Simulation summary

When cubic CdK2F6 (No. 225) is calculated with LDA (remark: doubtful: a missing or small moment may come from starting with too little spin, or none), the density of states within about 0.2 eV of the Fermi level is 0.779 states/eV per atom.
We ran HISS+SOC on trigonal SnRu3Zr2 (No. 164) and found that its calculated band gap is 1.21 eV.
When Al2PAs (Pmc21) (at 4 GPa) is calculated with r2SCAN, the lattice constant a is 3.875 Å, the lattice constant b is 6.710 Å, the lattice constant c is 6.372 Å, the density is 3.204 g/cm³, the mean distance to the nearest neighbour is 2.357 Å and the shortest distance from Al to its first shell of neighbours is 2.337 Å.
We ran PBEsol on orthorhombic Pt2V (No. 63) and found that its electron-phonon coupling constant λ is 0.419 and its electrons' mean free path at 300 K is 3.658 nm.
We ran HSE06 on rhombohedral PbPdF6 (No. 148) ((0001) biaxial strain, ε_∥ = +2%, ε_⊥ = 0) (remark: doubtful: it relaxed to a cell whose proportions differ from the given one's by over 8%; without LO-TO splitting) and found that its top optical phonon is 573 cm-1.
When tetragonal AgWZr (No. 129) is calculated with PET-OMAD-S (machine-learned potential), the energy of formation is -0.04 eV/atom.
When cubic ZnPd4La (No. 216) is calculated with r2SCAN, the energy of formation is -0.63 eV/atom.
We ran PBEsol on monoclinic Ca3LiTlO4 (No. 8) (remark: without LO-TO splitting) and found that its top optical phonon is 535 cm-1.
We ran PBEsol on tetragonal Cu2BaSi2N (No. 139) (remark: without LO-TO splitting) and found that its top optical phonon is 943 cm-1.
Measurements on HgYCsSe3 (Cmcm) find a band gap of 2.54 eV (single crystal, (001) face, single-crystal optical absorption). We ran vdW-DF3-opt2 on orthorhombic HgYCsSe3 (No. 63) and found that its calculated smallest direct gap is 1.329 eV.
We ran HISS on tetragonal AlY4Mg3 (No. 123) and found that its density of states within about 0.2 eV of the Fermi level is 0.581 states/eV per atom.
When tetragonal OsSc2Ca3 (No. 123) is calculated with vdW-DF3-opt1, the volume is 27.2 Å³/atom.
We ran PET-OMat-S (machine-learned potential) on orthorhombic ordered Ga0.25Al0.75P0.75Sb0.25 (No. 38) and found that its energy of formation is -0.42 eV/atom.
When hexagonal Sn3Ga2Ba (No. 191) is calculated with HSE06 (remark: doubtful: the k-mesh, or the interpolation on it, may be too coarse), the density of states within about 0.2 eV of the Fermi level is 0.293 states/eV per atom.
When orthorhombic Ti2Mg2SrO7 (No. 44) is calculated with GW (G0W0@PBE), the calculated smallest direct gap is 4.853 eV.
We ran PBEsol on InBiO4 (P2/c) (+3% biaxial strain in the (001) plane, other dimensions held) and found that its energy relative to the unstrained cell is 20.75 meV/atom and its mean in-plane stress, positive in tension is 7.866 GPa.
We ran OFR2 on Nb4CSb2P (P-3m1) and found that its energy of formation is -0.50 eV/atom.
We ran OFR2 on tetragonal Hf2CuP3 (No. 115) and found that its energy of formation is -0.84 eV/atom.
In experiments on Ga2Mg (phase not stated), the formation enthalpy is -27.72 kJ/mol, or -0.09575 eV/atom (derived from measured fusion and liquid mixing enthalpies, fusion and mixing calorimetry). When rhombohedral Ga2Mg (No. 155) is calculated with vdW-DF-cx, the energy of formation is -0.08 eV/atom.
We ran r2SCAN on tetragonal ordered Mg0.5Zn0.5SiN2 (No. 82) and found that its density is 4.035 g/cm³, its mean distance to the nearest neighbour is 1.826 Å, its lattice constant a is 4.503 Å, its lattice constant c is 8.193 Å and its mean distance from the Mg site to its 4 nearest neighbours is 2.067 Å.
We ran SG4 on orthorhombic CuK2Br (No. 63) and found that its volume is 35.1 Å³/atom.
When monoclinic HgMnSeTe (No. 8) is calculated with HSE06, the hole mass (harmonic mean over directions) is 0.290 m_e and the largest spin moment on one atom is 4.588 μB.
We ran HSE03 on tetragonal WTi4 (No. 87) and found that its density of states within about 0.2 eV of the Fermi level is 1.258 states/eV per atom.
When CsKBr2 (R-3m) is calculated with PET-MAD-S 1.6 (machine-learned potential), the lowest optical phonon at the zone centre (negative if imaginary) is 60.20 cm⁻¹.